{"compound": "Al2GaN4Sc", "space_group": "Cm", "system": "uniaxially strained by -1.5% along [010]", "method": "r2SCAN meta-GGA", "electron band mass [m₀]": 0.30}
{"compound": "cuprite-type Ag2O", "method": "DFT-LDA", "remark": "without LO-TO splitting", "highest Γ-point phonon frequency [cm⁻¹]": 597, "observed": "highest zone-centre phonon 540 cm⁻¹ (powder, 300 K, far-infrared absorption)"}
{"compound": "Ga4N6ScY", "space_group": "Cm", "system": "-1.2% equibiaxial strain in (001)", "method": "GLLB-SC", "electron band mass [m₀]": 0.39}
{"compound": "K3O4V", "space_group": "I-42m", "method": "r2SCAN meta-GGA", "crystallographic density D_x [g/cm3]": 2.398, "avg. NN distance r_NN [Å]": 2.066, "unit-cell parameter a [Å]": 5.595, "c lattice constant [Å]": 10.27, "mean distance between the potassium site and the 4 closest atoms [Å]": 2.641, "observed": "a = 5.93, c = 8.11 Å (diffraction)"}
{"compound": "full-Heusler Co2MnSb", "method": "DFT (PBE)", "magnetic moment per atom [μ_B/atom]": 1.5}
{"compound": "O6Ti2Zr", "space_group": "C2", "system": "+0.75% equibiaxial strain in (100)", "method": "DFT (PBEsol)", "remark": "doubtful", "harmonic mean of the directional hole effective masses [m₀]": 1.753}
{"compound": "wurtzite GaP", "method": "RPBE", "electron band mass [m₀]": 0.18, "observed": "GaP (F-43m): electron mass 0.34 m_e (300 K, optical)"}
{"compound": "Re2S7SeTa2", "space_group": "P3m1", "method": "DFT-LDA", "electronic density of states near the Fermi level (within about 0.4 eV) [states/eV per atom]": 0.708, "highest spin moment of any atom [μB]": 0.000}
{"compound": "NTa", "space_group": "P63mc", "method": "optB86b-vdW", "electronic density of states near the Fermi level (within about 0.2 eV) [states/eV per atom]": 0.216, "mean Fermi velocity ⟨v_F⟩ [10⁵ m/s]": 2.848}
{"compound": "HLi4N", "space_group": "I41/a", "system": "+2% equibiaxial strain in (100)", "method": "revPBE+D3(BJ)", "calculated E_g (direct) [eV]": 2.441}
{"compound": "NbO4Ti", "space_group": "I-4m2", "system": "+2.4% biaxial strain parallel to (001), zero out-of-plane strain", "method": "DFT (PBEsol)", "magnetic moment per atom [μ_B/atom]": 0.1}
{"compound": "As2Cd2O7", "space_group": "Fd-3m", "method": "MACE-MPA-0 (machine-learned potential)", "bulk elastic modulus [GPa]": 179}